DFT results

A15 Mo3Sn [Pm-3n, no. 223] (-3% biaxial strain in the (001) plane) was studied in HISS, where its average DOS within approximately ±0.2 eV of the Fermi level equals 0.437 states/eV per atom, its ΔE vs. the undeformed cell equals 53.38 meV per atom and its mean in-plane normal stress in the tension-positive convention equals -18.36 GPa. Experiment gives NaBr (Fm-3m) a refractive index of 1.6412 (at 589.3 nm). rock-salt NaBr [Fm-3m] was studied in HSE06+BSE, where its refractive index at 589 nm including excitonic effects equals 1.886. Within WC, CrO [P42/mmc] (remark: not the ground state) is found to have a lowest zone-center optical phonon frequency (negative if imaginary) of 205.6 cm⁻¹. When GaP (sphalerite, F-43m) is measured, the band gap is 2.24 eV (298 K). Within HSE, GaP (gallium monophosphide) [Pa-3, no. 205] is found to have a calculated VBM–CBM gap of 0.9 eV. Ti4Ru3Al [P4/mmm, no. 123] was studied in PET-OMAD-S (machine-learned potential) (remark: without LO-TO splitting), where its highest-frequency Γ mode without LO–TO splitting equals 347 cm⁻¹. Within r²SCAN, In3Ga2AlP6 [P3m1, no. 156] (remark: without LO-TO splitting) is found to have a highest-frequency Γ mode without LO–TO splitting of 447 cm⁻¹. hcp gold [P63/mmc, no. 194] (+1% uniaxial strain along [11-20]) was studied in HSE (remark: doubtful: the k-mesh, or the interpolation on it, may be too coarse; without LO-TO splitting), where its highest-frequency Γ mode without LO–TO splitting equals 139 cm⁻¹. W2IrRh [P4/mmm, no. 123] was studied in HSEsol, where its average DOS within approximately ±0.2 eV of the Fermi level equals 0.316 states/eV per atom, its Fermi-surface average of vF equals 9.768 10⁵ m/s, its modulus of rigidity (Hill average) equals 212.4 GPa, its Young's modulus E in the Hill approximation equals 535.0 GPa, its elastic tensor component C11 equals 780.3 GPa and its elastic tensor component C12 equals 94.65 GPa. Within HSE, InAlPSb [R3m, no. 160] (on the lattice of InAlAsSb) is found to have a calculated direct gap Eg,dir of 0.198 eV. Within PET-OMat-S (machine-learned potential), NbTi3CN3 [P3m1, no. 156] is found to have a modulus of rigidity (Hill average) of 135.8 GPa, a Young's modulus E in the Hill approximation of 344.8 GPa, an elastic tensor component C11 of 460.0 GPa, an elastic tensor component C12 of 125.4 GPa, an elastic tensor component C13 of 107.1 GPa and an elastic tensor component C33 of 668.9 GPa. Experimentally, Cu2GeTe3 (phase not stated) has a formation enthalpy of -92 kJ/mol, or -0.159 eV/atom (298 K, EMF). Within HSE, Cu2GeTe3 (copper germanium telluride) [Imm2, no. 44] is found to have a ΔHf of -0.2 eV/atom. Mo3PdSe8 [R-3, no. 148] was studied in HSE, where its average DOS within approximately ±0.4 eV of the Fermi level equals 0.178 states/eV per atom, its spin polarization near EF equals -72.75 %, its largest atomic spin magnetic moment equals 1.780 μ_B and its ΔH_mix relative to PdSe2 (Pbca) and MoSe2 (Pbca) equals -0.837 meV per atom. IrRhIn2 [Fm-3m, no. 225] was studied in r²SCAN, where its cell parameter a equals 6.430 angstrom, its ρ_calc equals 13.11 g/cc and its average nearest-neighbor distance equals 2.784 angstrom. Zn3Al [C2/m, no. 12] (-2% biaxial strain in the (010) plane) was studied in GGA-PBEsol (remark: without LO-TO splitting), where its highest-frequency Γ mode without LO–TO splitting equals 307 cm⁻¹. CsRb2AsF6 [R3, no. 146] was studied in GGA-PBEsol, where its mean atomic volume equals 21 Å³ per atom. Mo2Ru3Ir2Rh [Amm2, no. 38] was studied in GGA-PBEsol, where its average DOS within approximately ±0.2 eV of the Fermi level equals 0.542 states/eV per atom, its modulus of rigidity (Hill average) equals 207.7 GPa, its Young's modulus E in the Hill approximation equals 518.4 GPa, its ν (Hill average) equals 0.248, its polycrystalline P-wave velocity equals 6.497 km s⁻¹ and its aggregate shear-wave velocity VS equals 3.762 km s⁻¹. CsKPtH2 [R3m, no. 160] was studied in TM, where its conduction-band effective mass equals 0.71 mₑ. Within SG4, CuBSSe [I212121, no. 24] (remark: doubtful: it includes the strain energy of another functional's geometry) is found to have a ΔHf of -0.2 eV/atom. Within rev-vdW-DF2, SnPb2O4 [P1, no. 1] is found to have a calculated direct gap Eg,dir of 2.005 eV. Within r2SCAN0, La6Cu2SiGeSe14 [P3, no. 143] (-2.4% uniaxial strain along [1-100]) is found to have a calculated VBM–CBM gap of 3.3 eV. K4SeSO6 [P3m1, no. 156] (-1% biaxial strain in the (0001) plane) was studied in r2SCAN+D3(BJ), where its lowest zone-center optical phonon frequency (negative if imaginary) equals -65.51 cm⁻¹, its average high-frequency dielectric constant equals 2.494, its long-wavelength refractive index n∞ averaged over polarisation directions equals 1.579 and its birefringence Δn (ne − no) equals -0.044. Within MS-PBEl, VFeF6 [R-3, no. 148] (+1% biaxial strain in the (0001) plane) is found to have an average DOS within approximately ±0.2 eV of the Fermi level of 0.619 states/eV per atom, a spin polarization near EF of -100 % and a largest atomic spin magnetic moment of 4.074 μ_B. Within DFT-LDA, Ti2NbCoIr2Al6 [Amm2, no. 38] (remark: doubtful: it includes the strain energy of another functional's geometry) is found to have a ΔHf of -0.6 eV/atom. Within r²SCAN, CsKH2O2 [P1, no. 1] is found to have a low-frequency dielectric constant of 8. Within r²SCAN, TaPtAl2 [Cmmm, no. 65] is found to have a cell parameter a of 4.037 angstrom, a lattice parameter b of 4.058 angstrom, a lattice constant c of 7.545 angstrom, a ρ_calc of 11.55 g/cc, an average nearest-neighbor distance of 2.707 angstrom and an average distance between Ta and its 12 nearest neighbours of 2.873 angstrom. Within vdW-DF-cx, ZrGaAl [P4/nmm, no. 129] is found to have a mean atomic volume of 18 Å³ per atom. Ti2AuZn [I4/mmm, no. 139] was studied in r²SCAN, where its ΔHf equals -0.3 eV/atom. Within PET-OMat-S (machine-learned potential), BaRhIrSi2 [I-4m2, no. 119] is found to have a B0 of 68 GPa. Within PET-OMAD-S+D3(BJ) (machine-learned potential), LuGa4N5 [I4/m] is found to have a B0 of 223 GPa. zinc-blende cadmium(II) telluride [F-43m, no. 216] (+0.8% uniaxial strain along [110]) was studied in MACE-MPA-0 (machine-learned potential), where its lowest zone-center optical phonon frequency (negative if imaginary) equals 122.3 cm⁻¹. CaCu2C2 [Fddd, no. 70] (on the lattice of CaRu2C2) was studied in r²SCAN, where its average DOS within approximately ±0.2 eV of the Fermi level equals 0.548 states/eV per atom. LiSrSb [P4/nmm, no. 129] was studied in GGA-PBEsol, where its modulus of rigidity (Hill average) equals 25.35 GPa, its Young's modulus E in the Hill approximation equals 61.55 GPa, its elastic tensor component C11 equals 77.49 GPa, its elastic tensor component C12 equals 14.18 GPa and its elastic tensor component C13 equals 24.01 GPa.